According to GGA-PBEsol, B2 YZn ((001) in-plane biaxial strain of +2%) has a resistivity times mean free path, ρλ (in the basal plane) of 10.83 10⁻¹⁶ Ω m², a resistivity times mean free path, ρλ (along c) of 12.96 10⁻¹⁶ Ω m², an energy relative to the unstrained cell of 5.218 meV/atom and a mean in-plane stress, positive in tension of 1.901 GPa. At the GGA-PBE level, the La-Zn compound LaZn (R-3m, #166) shows a density of states within about 0.4 eV of the Fermi level of 0.944 states/eV per atom. According to GFN1-xTB (tight binding), AlAs (aluminum arsenide) (uniaxially strained by +1.5% along [110]) has a volume of 21.8 Å³/atom. Measurements on unstrained AlAs (F-43m) find a volume of 22.67 Å³/atom (diffraction). According to TPSS, anatase-type SnO2 (I41/amd, #141) has a volume of 14.0 Å³/atom. When SnO2 (P42/mnm) is measured, the volume is 11.92 Å³/atom (diffraction). According to LDA, LiBGeS4 (I-4, #82) has a theoretical band gap of 2.28 eV. At the GGA-PBEsol level, MgCNi3 (Pm-3m) shows a density of states within about 0.2 eV of the Fermi level of 0.868 states/eV per atom, a Drude plasma energy (mean over directions) of 3.386 eV and a resistivity times mean free path, ρλ (mean over directions) of 10.95 10⁻¹⁶ Ω m². When MgCNi3 (Pm-3m) is measured, the plasma energy is 2.11 eV (polycrystal, 300 K, Drude-Lorentz fit to infrared conductivity). At the PW91 level, ScSe (P63/mmc) shows a bulk modulus of 82 GPa. According to r²SCAN, vacancy-ordered double perovskite Rb2PtCl6 has a density of 3.885 g/cm³, a mean distance to the nearest neighbour of 2.600 Å, a lattice constant a of 9.965 Å and a mean distance from the Pt site to its 6 nearest neighbours of 2.335 Å. As measured, it has a density of 3.94 g/cm³ (290.65 K) and a = 9.9 Å (K2PtCl6 type (J1_1)).